| Formula | Space group | Method | Remark | Formation energy [eV per atom] | experiment |
|---|---|---|---|---|---|
| Zr$_2$Si$_3$C$_3$Sn$_2$ | #160 | LDA | - | 0.21 | - |
| tricobalt carbide | #62 | PET-OMat-S (machine-learned potential) | - | 0.10 | formation enthalpy 16.511 kJ/mol (298 K) |
| Nb$_2$Si$_3$C$_5$ | #160 | MACE-MPA-0 (machine-learned potential) | - | -0.08 | - |
| sodium tantalum niobium oxide Na$_2$TaNbO$_6$ | #146 | MACE-MPA-0 (machine-learned potential) | - | -2.70 | - |
| TiSiC2 | P3m1 | SevenNet-l3i5 (machine-learned potential) | - | -0.17 | - |
| copper indium scandium oxide Cu$_2$InScO$_4$ | #10 | PBEsol | - | -1.79 | - |
| ReMoS$_2$Se$_2$ | #156 | PBE | doubtful: it includes the strain energy of another functional's geometry | -0.46 | - |
| SnPtS$_2$Se$_2$ | #6 | PBE+D3(BJ) | - | -0.44 | - |
| AgCu2In | F-43m | r²SCAN | - | 0.08 | - |
| magnesium niobate | #136 | PBE | doubtful: it includes the strain energy of another functional's geometry | -2.64 | MgNb2O6 (Pbcn): formation enthalpy -2576 kJ/mol, or -2.966 eV/atom (powder, DSC heat of reaction of MgO with Nb2O5) |
| RbAu3NI | P3m1 | PBE | doubtful: it includes the strain energy of another functional's geometry | 0.13 | - |
| silver metaphosphate | #160 | LDA | doubtful: it includes the strain energy of another functional's geometry | -1.39 | - |
| indium gallium aluminum phosphide In$_3$GaAl$_3$P$_7$ | #160 | MACE-MPA-0 (machine-learned potential) | - | -0.39 | - |
| aluminum tantalum niobium oxide Al$_2$TaNbO$_8$ | #3 | r2SCAN+rVV10 | doubtful: it includes the strain energy of another functional's geometry | -3.19 | - |
| HfSSe | #12 | LDA | doubtful: it includes the strain energy of another functional's geometry | -1.49 | - |
| Sn$_3$Ge$_6$Si | #160 | MACE-MPA-0 (machine-learned potential) | - | 0.06 | - |